Formula	Space group	Case	Theory	Remark	Result	experiment
ordered In0.6Al0.4Sb	R3m	-	TASK	-	calculated direct gap Eg,dir 1.095 eV	-
La3 N1 Se1 Te1(110) slab	P21/m	3.8 Å thick layer	HSE03	doubtful: the gap is so narrow that the bands may be crossed or inverted	calculated electronic band gap 0.04 eV	-
Ba3 Ca1 La2 Nb2 O12	Pm	-	SevenNet-0+D3(BJ) (machine-learned potential)	doubtful: the cell and its end members may not have kept one structure	ΔH_mix relative to Ba2LaNbO6 (C2/m) and Ca2LaNbO6 (C2/m) 21.29 meV/atom	-
Ba2CuN2	I4/mmm	neutral B interstitial, 25-atom cell, from the pure elements	HSE06 hybrid DFT	doubtful: it includes the strain energy of another functional's geometry	defect formation enthalpy ΔHf -4.48 eV	-
Ir6 Ru1 V1	P4/mmm	neutral Ir antisite on the Ru site (Ir(Ru)), 32-atom supercell, referenced to the pure elements	HSE06 hybrid DFT	doubtful: it includes the strain energy of another functional's geometry	defect formation enthalpy ΔHf 0.12 eV	-
hexagonal GdPdAl(10-10) slab	-	6.2 Å thick layer	HSE06 hybrid DFT	-	calculated electronic band gap 0.00 eV	-
Ga1 Sn3 Sr2 Zn4	P-4m2	-	r2SCAN+D3(BJ)-ATM	-	DOS within ~0.4 eV of EF 0.237 states/eV per atom	-
ordered Sn0.25Si0.25Ge0.5	P-4m2	P incorporated on the Ge sublattice (PGe) (next to 4 Si), 1 out of 16	HSE06 hybrid DFT	doubtful	ΔE_sub 0.51 eV	-
InAl2Ga2Sb5	Imm2	-	HSE06 hybrid DFT	-	hole effective mass (harmonic mean over directions) 0.140 m0; optical transition energy (median) 3.872 eV	-
CaZrO3	R3c	-	DFT (PBEsol)	-	average volume per atom 13.1 A^3/atom	CaZrO3 (Pm-3m): volume 12.99 Å³/atom (diffraction)
rocksalt InAs	-	Co incorporated on the In sublattice (CoIn), 1 out of 27	DFT (PBEsol)	doubtful	ΔE_sub 0.64 eV	-
Ge3 Mo1 Pd2(110) slab	Pmc21	10.0 Å thick layer	DFT (PBEsol)	-	DOS within ~0.2 eV of EF 0.465 states/eV per atom	-